| Compound | Symmetry | Case | Theory | Remark | Result | measured |
|---|---|---|---|---|---|---|
| Mo13C10 | Immm, No. 71 | (0 0 1) face, slab: large | RPBE | - | RPBE-calculated hydrogen adsorption energy ΔE_H* 0.24 eV; CO adsorption energy (RPBE) -0.66 eV; E_ads(H) − E_ads(CO) (RPBE) 0.91 eV | - |
| LiRhCdSn | P63mc | - | RPBE | −0.17 eV on another face | RPBE-calculated hydrogen adsorption energy ΔE_H* -0.45 eV | - |
| La3Ge2 | R-3, No. 148 | - | DFT-PBEsol | - | crystallographic density Dx 6.43 g/cm³; formation energy ΔEcp relative to the most competing phases 43 meV/atom; density of states at the Fermi level 0.68 per eV per atom | - |
| Pt19Ag6Au5B4 | P31m, No. 157 | - | DFT (r2SCAN) | - | crystallographic density Dx 17.45 g/cm³; formation energy ΔEcp relative to the most competing phases 37 meV/atom; E_coh 5.04 eV per atom; density of states at the Fermi level 0.37 per eV per atom | - |
| Rb2SrB3CN2 | C2, No. 5 | - | r²SCAN+rVV10 | - | crystallographic density Dx 2.33 g/cm³; formation energy ΔEcp relative to the most competing phases 69 meV/atom; E_coh 5.13 eV per atom; density of states at the Fermi level 0.29 per eV per atom | - |
| MnGa15As15Se | Cm, No. 8 | - | DFT (r2SCAN) | - | maximum local magnetic moment 4.10 μB; magnetization 0.00 T; E(lowest non-FM order) − E(FM) -2 meV per magnetic atom | - |
| ReRu2Ir | Cmcm, No. 63 | - | DFT (r2SCAN) | - | net magnetization 0.00 Bohr magnetons per atom | - |
| V5O9 | C2/m | - | DFT (r2SCAN) | - | maximum local magnetic moment 1.47 μB; magnetization 0.53 T; E(lowest non-FM order) − E(FM) 4 meV per magnetic atom | - |
| Hf2ZrTi2Os5Ir5Al5 | P4mm, No. 99 | - | DFT (r2SCAN) | - | bulk elastic modulus 241 GPa | - |
| Ag3SF | C2/c, No. 15 | - | r²SCAN+rVV10 | - | net magnetization 0.00 Bohr magnetons per atom | - |
| MoO2 | I41/a | - | DFT (r2SCAN) | - | G-modulus 131 GPa; elastic modulus (E) 341 GPa | - |
| antifluorite Rb2O | Fm-3m, No. 225 | - | DFT (r2SCAN) | - | crystallographic density Dx 4.04 g/cm³; E_coh 2.50 eV per atom | density 4 g/cm³, cohesive energy 2.57 eV per atom |
| InRhO4 | P21/c, No. 14 | - | DFT (r2SCAN) | - | bulk elastic modulus 186 GPa | - |
| TiSi17N24 | Pm | - | hybrid DFT (HSE06) | - | calculated E_gap 4.02 eV | - |
| LiAgAu2Ti2O6 | Ama2 | - | DFT (r2SCAN) | no self-trapped carrier was found | self-trapping energy EST for electrons 0.00 eV | - |
| Na3BN2 | P21/c, No. 14 | - | DFT (r2SCAN) | - | mean atomic volume 13.6 A^3/atom | volume 13.87 Å³/atom (diffraction) |
| Ti3Fe2Co4GaGe2 | P3m1, No. 156 | (0001) face | DFT (r2SCAN) | - | γ_surf 2.13 J m⁻² | - |
| Ba3Sc2Te2O12 | P-6m2 | - | DFT (r2SCAN) | - | net magnetization 0.00 Bohr magnetons per atom | - |
| In2V2O7 | Fd-3m, No. 227 | - | hybrid DFT (HSE06) | - | maximum local magnetic moment 0.81 μB; magnetization 0.20 T; E(lowest non-FM order) − E(FM) 2 meV per magnetic atom | - |
| Co2ZnB2 | Pmmn | - | DFT (r2SCAN) | - | bulk elastic modulus 209 GPa | - |
| LiNbF6 | R-3 | atoms: as cut | G0W0 from r²SCAN | - | calculated electronic energy gap Eg in the G0W0 approximation 9.77 eV | - |
| Al5Si18C20PN4 | Pm, No. 6 | - | the study of doping limits (r²SCAN, against HSE06's band edges) | - | p-type Fermi level limit above Ev 0.92 eV; n-type doping limit below the CBM 1.05 eV; lower of the n-type and p-type doping limits 0.92 eV | - |
| NaLiCaI4 | Pnma, No. 62 | - | hybrid DFT (HSE06) | - | calculated smallest direct gap 4.99 eV | - |
| HfV11O18 | P1, No. 1 | - | DFT (r2SCAN) | the magnetic order is undecided | net magnetization 0.10 Bohr magnetons per atom | - |
| GeO(SO4) | C2/c | - | DFT (r2SCAN) | - | E_f -1.45 eV per atom | - |
| ZnSnBiSb | R3m, No. 160 | - | r²SCAN+rVV10 | - | net magnetization 0.00 Bohr magnetons per atom | - |
| Os5Pd2 | R-3m | (0001) surface | DFT (r2SCAN) | - | r2SCAN E_ads(H2, molecular) -0.14 eV | - |
| Pb5ThHf4O15 | R3c, No. 161 | - | hybrid DFT (HSE06) | - | calculated E_gap 3.94 eV | - |
| Be3SiO | C2/c, No. 15 | - | r²SCAN+rVV10 | - | G-modulus 64 GPa; elastic modulus (E) 157 GPa | - |
| B3As2P | Cmc21, No. 36 | - | DFT (r2SCAN) | - | net magnetization 0.00 Bohr magnetons per atom | - |
| Zn2BeS3 | Cc | (101) surface | r²SCAN+rVV10 | - | γ_surf 0.73 J m⁻² | - |
| La4Zn3O9 | Pnma | - | r²SCAN+U | - | E_f -2.94 eV per atom | - |